{"compound": "CoNi3O6", "space_group": "Ia-3", "method": "r2SCAN", "shear modulus of elasticity [GPa]": 104, "modulus of elasticity [GPa]": 270}
{"compound": "Ba2IrSi3", "space_group": "P6/mmm", "method": "r2SCAN", "shear modulus of elasticity [GPa]": 37, "modulus of elasticity [GPa]": 91}
{"compound": "pyrochlore Ca2Nb2O7", "method": "r2SCAN", "shear modulus of elasticity [GPa]": 101, "modulus of elasticity [GPa]": 248}
{"compound": "LT-CoLiO2", "expt.": "CoLiO2 (R-3m): shear modulus 80 GPa (pulse-echo ultrasound), Young's modulus 191 GPa (nanoindentation)", "method": "r2SCAN", "shear modulus of elasticity [GPa]": 110, "modulus of elasticity [GPa]": 273}
{"compound": "CMoN2Nb2", "space_group": "Amm2", "method": "PBEsol", "shear modulus of elasticity [GPa]": 234, "modulus of elasticity [GPa]": 574}
{"compound": "Mo3O12Sb2", "space_group": "Pbcn", "method": "r2SCAN", "shear modulus of elasticity [GPa]": 9, "modulus of elasticity [GPa]": 23}
{"compound": "NiAs-type BiPt", "space_group": "P63/mmc", "method": "r2SCAN+rVV10", "shear modulus of elasticity [GPa]": 33, "modulus of elasticity [GPa]": 92}
{"compound": "Al3Nb2Sc", "space_group": "Cmmm", "method": "r2SCAN", "shear modulus of elasticity [GPa]": 60, "modulus of elasticity [GPa]": 155}
{"compound": "GeNi6W", "space_group": "P4/mmm", "method": "r2SCAN", "shear modulus of elasticity [GPa]": 84, "modulus of elasticity [GPa]": 224}
{"compound": "La2O6TiV", "space_group": "P21/c", "method": "r2SCAN+U", "shear modulus of elasticity [GPa]": 83, "modulus of elasticity [GPa]": 212}
{"compound": "AlMoSi", "space_group": "P3212", "method": "r2SCAN", "shear modulus of elasticity [GPa]": 132, "modulus of elasticity [GPa]": 322}
{"compound": "Ni4Cu4GaAl7", "space_group": "P4/mmm", "method": "r2SCAN", "shear modulus of elasticity [GPa]": 66, "modulus of elasticity [GPa]": 174}
{"compound": "As7Cu4KO32SSr7", "space_group": "Pm", "method": "r2SCAN+U", "shear modulus of elasticity [GPa]": 21, "modulus of elasticity [GPa]": 55}
{"compound": "Al2Ni5Pd", "space_group": "P4/mmm", "method": "r2SCAN", "shear modulus of elasticity [GPa]": 92, "modulus of elasticity [GPa]": 238}
{"compound": "RbFeO3", "space_group": "Pnma", "method": "r2SCAN", "shear modulus of elasticity [GPa]": 15, "modulus of elasticity [GPa]": 38}
{"compound": "Al2BaC2", "space_group": "I4/mcm", "method": "r2SCAN", "shear modulus of elasticity [GPa]": 28, "modulus of elasticity [GPa]": 74}
{"compound": "Mg2S3Sb2Yb4", "space_group": "P-3m1", "method": "r2SCAN+rVV10", "shear modulus of elasticity [GPa]": 39, "modulus of elasticity [GPa]": 94}
{"compound": "C4TaTi3", "space_group": "I4/mmm", "method": "r2SCAN", "shear modulus of elasticity [GPa]": 216, "modulus of elasticity [GPa]": 518}
{"compound": "Be2PoTe", "space_group": "Pmc21", "method": "r2SCAN+rVV10", "shear modulus of elasticity [GPa]": 38, "modulus of elasticity [GPa]": 94}
{"compound": "LiMg3O16PTi7", "space_group": "P1", "method": "r2SCAN+U", "shear modulus of elasticity [GPa]": 68, "modulus of elasticity [GPa]": 177}
{"compound": "AlTaZn2", "space_group": "P4/mmm", "method": "r2SCAN", "shear modulus of elasticity [GPa]": 95, "modulus of elasticity [GPa]": 233}
{"compound": "Cd2TeI2", "space_group": "I-4m2", "method": "r2SCAN+rVV10", "shear modulus of elasticity [GPa]": 8, "modulus of elasticity [GPa]": 20}
{"compound": "C12InN24Na23", "space_group": "Cm", "method": "r2SCAN", "shear modulus of elasticity [GPa]": 20, "modulus of elasticity [GPa]": 52}
{"compound": "Al16Mg8O31", "space_group": "R3m", "method": "r2SCAN", "shear modulus of elasticity [GPa]": 108, "modulus of elasticity [GPa]": 271}